Simulation summary

face-centered cubic Co
functional: rSCAN
V/N: 10.8 Å³/atom
observed: volume 11.13 Å³/atom (diffraction)

orthorhombic MnCoNi₂ (Pmmm)
functional: MEAM (force field)
remark: not the ground state
V/N: 11.3 Å³/atom

cubic IrSi (P2₁3)
functional: PBEsol
V/N: 13.2 Å³/atom
observed: IrSi (Pnma): volume 13.99 Å³/atom (diffraction)

monoclinic Pd₇Ga₃ (C2/m), (001) in-plane biaxial strain of -3%
functional: r2SCAN
V/N: 14.4 Å³/atom

ε-Ti₂N (P4₂/mnm)
functional: GFN1-xTB (tight binding)
V/N: 12.3 Å³/atom
observed: volume 12.37 Å³/atom (diffraction)

rock-salt TiC
functional: PBEsol
V/N: 9.9 Å³/atom
observed: volume 10.13 Å³/atom (diffraction)

rhombohedral NiO (R3̄m)
functional: PBE+U
V/N: 9.6 Å³/atom
observed: NiO (Fm-3m): volume 9.08 Å³/atom (diffraction)

trigonal ordered Ge₀.₃₇₅Si₀.₆₂₅ (P3m1), (0001) in-plane biaxial strain of -0.5%
functional: PBEsol
V/N: 20.9 Å³/atom

tetragonal AlGaB₂As₄ (P4̄2m)
functional: PBEsol
V/N: 17.9 Å³/atom

trigonal Al₃B₅Sb₈ (P3m1)
functional: PBE+D3(BJ)
V/N: 20.3 Å³/atom

monoclinic HfPtS₂Se₂ (P2/m)
functional: rVV10
V/N: 22.9 Å³/atom

W4SeTe7 (P3m1)
functional: rev-vdW-DF2
V/N: 24.8 Å³/atom

cubic Laves phase NbCr₂, (111) in-plane biaxial strain of +2%
functional: PET-OMat-S (machine-learned potential)
V/N: 14.2 Å³/atom
observed: unstrained NbCr2 (Fd-3m): volume 14.13 Å³/atom (diffraction)

trigonal ordered ZnSe₀.₅Te₀.₅ (P3m1), (0001) in-plane biaxial strain of +3%
functional: PET-OMat-S+D3(BJ) (machine-learned potential)
V/N: 26.6 Å³/atom

monoclinic AgInBr₂I₂ (P2/m)
functional: MACE-MPA-0+D3(BJ) (machine-learned potential)
V/N: 31.5 Å³/atom

orthorhombic FeSe (Pnma)
functional: rev-vdW-DF2
V/N: 14.0 Å³/atom
observed: FeSe (P4/nmm): volume 19.65 Å³/atom (293 K, diffraction)

trigonal ordered Sc₀.₅Al₀.₅N (P3m1)
functional: r2SCAN
V/N: 12.3 Å³/atom

tetragonal SnBi₂Se₄ (I4̄m2)
functional: PET-MAD-S 1.6 (machine-learned potential)
V/N: 29.3 Å³/atom

Ga6NP2As3 (P3m1)
functional: GFN1-xTB (tight binding)
V/N: 21.6 Å³/atom

tetragonal ordered SnSe₀.₅Te₀.₅ (P4mm)
functional: LDA
V/N: 26.0 Å³/atom

rhombohedral Pb₂HfTiO₆ (R3m)
functional: PBEsol
V/N: 13.2 Å³/atom

orthorhombic Ce₂ZrO₆ (Immm)
functional: MACE-MPA-0 (machine-learned potential)
V/N: 12.8 Å³/atom

hexagonal HfCd₂ (P6₃/mmc), (0001) in-plane biaxial strain of -1%
functional: PBE
V/N: 20.9 Å³/atom

zinc-blende SiC, ε_[110] = +2.4%, uniaxial
functional: non-SCC DFTB (tight binding)
V/N: 10.7 Å³/atom
observed: unstrained SiC (F-43m): volume 10.35 Å³/atom (diffraction)